Simulation summary

| Formula | Space group | Case | Method | Remark | Result | observed |
|---|---|---|---|---|---|---|
| rhombohedral ordered In0.25Ga0.75P0.5As0.5 | R3m | - | B3LYP | - | calculated band gap 1.27 eV | - |
| cubic TaBiSr2O6 | Fm-3m | - | vdW-DF-cx | doubtful: it includes the strain energy of another functional's geometry | formation energy -2.61 eV per atom | - |
| trigonal AcLi2NaP2 | P-3m1 | -1.6% strain applied along the [0001] axis | r²SCAN | - | calculated band gap 1.24 eV | - |
| hexagonal CuAuSr2P2 | P-6m2 | - | HSE06 | - | shear modulus (Hill average) 44.67 GPa; Young's modulus (Hill average) 110.1 GPa; elastic constant C11 157.1 GPa; elastic constant C12 50.55 GPa; elastic constant C13 31.60 GPa; elastic constant C33 97.02 GPa | - |
| CH4N2S | P4/nmm | - | RS-DDH | - | calculated band gap 6.51 eV | - |
| rhombohedral Hg7Se6Te | R3m | - | MS2 | - | calculated band gap 0.00 eV | - |
| monoclinic ordered LuSc1.5Ga0.5N3 | Pm | - | PBEsol | - | formation energy -1.67 eV per atom | - |
| tetragonal Pt3Ru | P4/nmm | - | BEEF-vdW | - | calculated band gap 0.00 eV | - |
| rhombohedral ZnSrSi2O6 | R-3 | lattice fixed to that of SrZnC2O6 | SOGGA | - | hole mass (harmonic mean over directions) 1.831 m_e | - |
| rhombohedral Eu2PBr | R-3m | +1% strain applied along the [11-20] axis | SevenNet-0 (machine-learned potential) | - | volume 29.7 Å³ per atom | unstrained Eu2PBr (R-3m): volume 30.39 Å³/atom (diffraction) |
| cubic In2Sc6N | Fm-3m | -1.5% (111) biaxial strain | r²SCAN | - | volume 19.9 Å³ per atom | - |
| ZrAl3-type Pd3In | I4/mmm | -1.5% biaxial strain in the (110) plane | r²SCAN | - | lattice constant a 4.097 Å; lattice constant c 15.13 Å; density 11.36 g/cm³; mean distance to the nearest neighbour 2.784 Å; shortest distance from In to its first shell of neighbours 2.786 Å; longest distance from In to its first shell of neighbours 2.945 Å | - |